DFT results

## C54 TiSi$_2$, -2% uniaxial strain parallel to [001]
PET-OMAD-S (machine-learned potential) results
cell volume per atom: 13.6 Å3/atom
expt.: unstrained TiSi2 (Fddd): volume = 14.14 Å³/atom (diffraction)

## ordered LaCl$_{1.5}$I$_{1.5}$ (Amm2, orthorhombic), +0.75% uniaxial strain parallel to [100]
optB88-vdW results
cell volume per atom: 32.7 Å3/atom

## TaWSe4 (Pmmn), -1% uniaxial strain along [001]
PBE+D3(BJ) results
electronic DOS in a window of about ±0.4 eV centered on the Fermi energy: 0.449 states/eV per atom
strain energy per atom: 0.966 meV atom⁻¹
uniaxial tensile stress (negative in compression): -1.656 GPa

## NaPb$_3$ (P4/mmm, tetragonal), -1.5% (110) biaxial strain
WC results
remark: doubtful
electronic DOS in a window of about ±0.2 eV centered on the Fermi energy: 0.523 states/eV per atom
Fermi-surface average of v$_F$: 5.331 10⁵ m/s

## YScGa$_6$N$_8$ (C2/m, monoclinic)
HSEsol results
calculated minimum direct band gap: 1.151 eV

## ordered In$_{0.5}$Ga$_{0.5}$As (P3m1, trigonal)
PBE0 results
calculated minimum direct band gap: 1.139 eV
expt.: In0.5Ga0.5As (alloy, F-43m): band gap = 0.72 eV (polycrystal, 300 K, direct, n = 5e16 to 2.5e18 cm-3, photoconductivity)

## WGe (Pmma, orthorhombic)
SevenNet-l3i5 (machine-learned potential) results
cell volume per atom: 15.3 Å3/atom

## HfSiO4 (P-3m1)
PBE results
calculated minimum direct band gap: 3.861 eV

## LiAgSe (F$\bar{4}$3m, cubic)
PBEsol results
bulk elastic modulus: 54 GPa

## Li4AsH (I41/a)
PBE+D3 results
ΔH$_f$: -0.59 eV atom⁻¹

## CsAu$_3$SbCl (P3m1, trigonal)
PET-MAD-S 1.6+D3(BJ) (machine-learned potential) results
remark: doubtful: it relaxed to a cell whose proportions differ from the given one's by over 8%
isotropic shear modulus μ (Hill approximation): 4.91 GPa
isotropic Young's modulus in the Voigt–Reuss–Hill (VRH) scheme: 13.63 GPa
stiffness matrix element C11: 32.59 GPa
stiffness matrix element C12: 21.41 GPa
stiffness matrix element C13: 14.03 GPa
stiffness matrix element C33: 23.20 GPa

## Cd$_3$SeTe$_2$ (P6$_3$mc, hexagonal)
PBEsol results
configurational energy relative to the ordered P3m1 structure containing 33% unlike pairs: -0.005 meV atom⁻¹

## alpha-PbO, -1% (001) biaxial strain
PBE+D3(BJ) results
lowest zone-center optical phonon frequency (negative if imaginary): 81.72 cm⁻¹

## ordered In$_{0.5}$Ga$_{0.5}$P$_{0.5}$As$_{0.5}$ (R3m, rhombohedral)
LDA results
ΔH$_f$: -0.23 eV atom⁻¹

## La$_2$LuAlO$_6$ (P$\bar{6}$m2, hexagonal)
r²SCAN results
crystal density: 6.421 g/cc
mean nearest-neighbor separation: 2.095 Å
lattice parameter a: 3.781 Å
cell parameter along the c axis: 12.02 Å
mean distance between the lutetium site and the 5 closest atoms: 2.179 Å

## ordered Ba$_{0.5}$Sr$_{0.5}$ZrO$_3$ (P4/mmm, tetragonal), at 6 GPa
LDA results
lattice parameter a: 4.088 Å
cell parameter along the c axis: 8.174 Å
crystal density: 6.119 g/cc
mean nearest-neighbor separation: 2.204 Å
shortest Zr nearest-neighbour distance: 2.018 Å
longest Zr–neighbour distance in the first coordination sphere: 2.069 Å